First-principles data

Cd3SnS4 (No. 121) by r2SCAN meta-GGA → ΔE_f -0.63 eV/atom
ZrSn6 (No. 225) by DFT (PBEsol) → ΔE_f -0.12 eV/atom
SrAl2C2 (No. 164) by r2SCAN meta-GGA → ΔE_f -0.27 eV/atom
SrYScTe4 (P2/m) by r2SCAN meta-GGA → ΔE_f -1.70 eV/atom
PtCu2Ga (No. 123) by HSE06 hybrid DFT → ΔE_f -0.41 eV/atom
ScLaAgCu (F-43m) by r2SCAN meta-GGA → ΔE_f -0.14 eV/atom
Hf2NbSi (No. 123) by rSCAN → ΔE_f -0.37 eV/atom
Na2ThBr5Cl (No. 8) by r²SCAN+D3(BJ)-ATM → ΔE_f -2.13 eV/atom
LaAgNiZn (No. 160) by HSE06 hybrid DFT → ΔE_f -0.26 eV/atom
Hf3ZrC4 (No. 123) by HSE06 hybrid DFT → ΔE_f -1.05 eV/atom
BaCaMg2In2 (No. 164) by LAK → ΔE_f -0.38 eV/atom
Cu2SiS3 (Cmc21) by MACE-MPA-0 (machine-learned potential) → ΔE_f -0.45 eV/atom
CaHfPt2Al (No. 119) by r²SCAN+SOC (remark: doubtful: it includes the strain energy of another functional's geometry) → ΔE_f -1.04 eV/atom
SrCaNH (No. 160) by PET-OMAD-S (machine-learned potential) → ΔE_f -0.79 eV/atom
ZrAuZn2 (No. 225) by r2SCAN meta-GGA → ΔE_f -0.32 eV/atom
NaK3TiS4 (No. 215) by LAK → ΔE_f -1.29 eV/atom
Li2CdSiSe2Te2 (No. 5) by r2SCAN meta-GGA → ΔE_f -0.79 eV/atom
AgHg2InSeS3 (Cm) by DFT (PBEsol) → ΔE_f -0.29 eV/atom
VCl3 (No. 167) by AM05 (remark: doubtful: it includes the strain energy of another functional's geometry) → ΔE_f -1.09 eV/atom [experimental value: VCl3 (R-3): formation enthalpy -580.8 kJ/mol (298 K, standard value quoted from the CRC Handbook)]
HfMoB4 (No. 71) by r²SCAN+D3(BJ)-ATM+SOC → ΔE_f -0.70 eV/atom
Heusler NbRu2Al by DFT-LDA → ΔE_f -0.64 eV/atom
V6RhNi (No. 200) by HSE06 hybrid DFT → ΔE_f -0.28 eV/atom
FeRuGa6 (No. 31) by r²SCAN+rVV10 → ΔE_f -0.24 eV/atom
Hf2SiC (P63/mmc) by DFT-LDA → ΔE_f -0.88 eV/atom